Calculations on spinel Lu2CdS4 with r2SCAN+D3(BJ) yield a calculated lowest direct bandgap of 1.582 eV. As measured, Lu2CdS4 (Fd-3m) has a band gap of 2.5 eV (powder, 300 K, optical).
With PBE, we obtain for Rb2Au2I3Cl3 (Fmm2) a ρ_calc of 4.626 g cm⁻³, a mean nearest-neighbour distance of 2.744 angstrom, a lattice constant a of 11.41 angstrom, a unit-cell edge length b of 11.60 angstrom, a lattice parameter c of 11.41 angstrom and an average Rb-site bond length (12 nearest neighbors) of 4.084 angstrom.
Calculations on villiaumite (NaF) with BLYP yield a cell volume per atom of 13.3 A^3/atom. In experiments on it, the volume is 12.44 Å³/atom (303 K, diffraction).
Calculations on Pb2HgS3 (P-3m1) with PBE yield a cell volume per atom of 25.1 A^3/atom.
With PBE+U, we obtain for Cs2Cr2Al2O7 (No. 44) a net spin moment of 0.31 μB per atom.
With EAM (force field), we obtain for FeCo3PtNi3 (P-4m2) (-0.8% uniaxial strain along [001]) a cell volume per atom of 11.3 A^3/atom.
Calculations on NbMo2Al6 (No. 21) with rSCAN yield a density of states within about 0.2 eV of the Fermi energy of 0.779 states/eV per atom.
With RPBE, we obtain for TaVS5 (No. 107) a density of states within about 0.2 eV of the Fermi energy of 0.586 states/eV per atom.
With PET-OMat-S (machine-learned potential), we obtain for InGaSbAs (No. 160) (remark: without LO-TO splitting) a highest phonon wavenumber at q = 0 (without LO–TO splitting) of 229 cm^-1.
Calculations on MnPtTe2 (P-3m1) with PET-OMat-S (machine-learned potential) yield a lowest zone-centre optic mode frequency (negative when imaginary) of 55.85 cm^-1.
With PBEsol, we obtain for GeSi3C (Cm) a density of states within about 0.2 eV of the Fermi energy of 0.052 states/eV per atom.
Calculations on gamma-Ni with AM05 yield an elastic modulus C12 of 182.8 GPa, an elastic modulus C44 of 152.8 GPa and a maximum site-projected spin moment of 0.655 μ_B. Experimentally, it has a C12 of 147 GPa (fcc, single crystal), a C44 of 123 GPa (single crystal, mean of published measurements) and an ordered moment of 0.6 μB (fcc, for Ni, 0 K, neutron diffraction).